First-principles data

At the DFT-PBEsol level, orthorhombic Hf3ZrCN3 [Pmm2, no. 25] (remark: doubtful: the k-mesh, or the interpolation on it, may be too coarse) shows a density of states within about 0.2 eV of the Fermi level of 0.290 states/eV per atom.
According to DFT-HSE06, PdNiGe [P4/nmm] (+1% uniaxial strain along [110]) has a density of states within about 0.2 eV of the Fermi level of 0.132 states/eV per atom, an energy relative to the unstrained cell of 0.885 meV/atom and a uniaxial stress, positive in tension of 2.127 GPa.
According to DFT-PBEsol, Ca2Pt3Zn [R-3m] has a density of states within about 0.2 eV of the Fermi level of 0.305 states/eV per atom, a shear modulus (Hill average) of 55.22 GPa, a Young's modulus (Hill average) of 144.7 GPa, an elastic constant C11 of 230.5 GPa, an elastic constant C12 of 82.78 GPa and an elastic constant C13 of 78.82 GPa.
At the vdW-DF-cx level, rhombohedral In2Te [R-3m, no. 166] (2 GPa) shows a density of states within about 0.2 eV of the Fermi level of 0.360 states/eV per atom.
According to r²SCAN-L, tetragonal AgSb [I41/amd, no. 141] has a density of states within about 0.2 eV of the Fermi level of 0.447 states/eV per atom.
According to AM05, orthorhombic Pb2Ge3C [Imm2, no. 44] has a density of states within about 0.2 eV of the Fermi level of 0.369 states/eV per atom.
According to DFT-r2SCAN, L12 YAl3 [Pm-3m, no. 221] has a density of states within about 0.2 eV of the Fermi level of 0.277 states/eV per atom, a mean Fermi velocity of 8.935 10⁵ m/s, a Drude plasma energy (mean over directions) of 5.963 eV, a resistivity times mean free path, ρλ (mean over directions) of 14.28 10⁻¹⁶ Ω m² and an energy relative to the P63/mmc structure of 28.86 meV/atom.
At the DFT-r2SCAN level, tetragonal Ti2Mo2Ru [I4/mmm, no. 139] shows a density of states within about 0.2 eV of the Fermi level of 0.474 states/eV per atom, a Drude plasma energy (mean over directions) of 5.288 eV, a Drude plasma energy (in the basal plane) of 6.010 eV, a resistivity times mean free path, ρλ (mean over directions) of 10.94 10⁻¹⁶ Ω m² and a resistivity times mean free path, ρλ (in the basal plane) of 8.502 10⁻¹⁶ Ω m².
According to optB86b-vdW, Ag3AuSe2 [R32] (+1% uniaxial strain along [11-20]) has a density of states within about 0.2 eV of the Fermi level of 0.067 states/eV per atom.
At the DFT-r2SCAN level, tetragonal PdIn2 [I4/mcm, no. 140] (remark: doubtful) shows a density of states within about 0.2 eV of the Fermi level of 0.349 states/eV per atom.
At the PBEsol+SOC level, tetragonal MnSiAl [P42/mmc, no. 131] shows a density of states within about 0.2 eV of the Fermi level of 0.521 states/eV per atom, a largest spin moment on one atom of 1.019 μB and a largest orbital moment on one atom, in size of 0.007 μB.
In experiments on Fe2B (tetragonal CuAl2-type, I4/mcm) at ambient pressure, the ordered moment is 1.9 μB (for Fe). At the HSE12s level, tetragonal Fe2B [I4/mcm] (at 8 GPa) shows a density of states within about 0.2 eV of the Fermi level of 0.257 states/eV per atom, a spin polarisation near the Fermi level of -39.56 % and a largest spin moment on one atom of 3.223 μB.
According to DFT-PBEsol, orthorhombic Ti2VMoN2 [Imm2, no. 44] (-2% uniaxial deformation along [001]) has a density of states within about 0.2 eV of the Fermi level of 0.751 states/eV per atom, an energy relative to the unstrained cell of 3.043 meV/atom and a uniaxial stress, positive in tension of -4.085 GPa.
At the r²SCAN-L level, cubic MgNbCu4 [F-43m, no. 216] shows a density of states within about 0.2 eV of the Fermi level of 0.809 states/eV per atom.
According to SG4, trigonal In2AlP2As [P-3m1, no. 164] has a density of states within about 0.2 eV of the Fermi level of 0.422 states/eV per atom.
At the DFT-r2SCAN level, trigonal RuCoNiAl3 [P3m1, no. 156] shows a density of states within about 0.2 eV of the Fermi level of 0.435 states/eV per atom, a Drude plasma energy (mean over directions) of 4.187 eV, a Drude plasma energy (in the basal plane) of 4.194 eV, a Drude plasma energy (along c) of 4.173 eV, a resistivity times mean free path, ρλ (mean over directions) of 15.14 10⁻¹⁶ Ω m² and a resistivity times mean free path, ρλ (in the basal plane) of 14.65 10⁻¹⁶ Ω m².
According to r²SCAN+rVV10, Fe5W3 [R32] has a density of states within about 0.2 eV of the Fermi level of 0.525 states/eV per atom, a spin polarisation near the Fermi level of 24.81 % and a largest spin moment on one atom of 2.378 μB.
According to DFT (LDA), PdCoO2 delafossite (7.5 GPa) has a density of states within about 0.2 eV of the Fermi level of 0.139 states/eV per atom.
At the DFT-HSE06 level, β-W (+0.5% uniaxial deformation along [110]) shows a density of states within about 0.2 eV of the Fermi level of 0.261 states/eV per atom, an energy relative to the unstrained cell of 0.393 meV/atom and a uniaxial stress, positive in tension of 1.622 GPa.
According to DFT (LDA), orthorhombic WCuAl [Fmmm, no. 69] has a density of states within about 0.2 eV of the Fermi level of 0.442 states/eV per atom.
At the DFT-PBEsol level, tetragonal CdZr [P4/nmm, no. 129] shows a density of states within about 0.2 eV of the Fermi level of 0.704 states/eV per atom, a mean Fermi velocity of 4.153 10⁵ m/s, a Drude plasma energy (mean over directions) of 4.762 eV, a Drude plasma energy (in the basal plane) of 4.922 eV, a Drude plasma energy (along c) of 4.424 eV and a resistivity times mean free path, ρλ (mean over directions) of 12.42 10⁻¹⁶ Ω m².
At the HISS level, orthorhombic Mo3V [Cmcm, no. 63] shows a density of states within about 0.2 eV of the Fermi level of 0.339 states/eV per atom.
According to HISS, TaPd [P4/nmm] (-1.6% uniaxial strain along [100]) has a density of states within about 0.2 eV of the Fermi level of 0.334 states/eV per atom, a mean Fermi velocity of 6.410 10⁵ m/s, an energy relative to the unstrained cell of 2.379 meV/atom and a uniaxial stress, positive in tension of -3.053 GPa.
At the DFT-r2SCAN level, trigonal Ti3S2Te4 [P3m1, no. 156] (remark: doubtful: the average over energy may be far from the value at the Fermi level itself, and can even change the other way) shows a density of states within about 0.2 eV of the Fermi level of 0.396 states/eV per atom.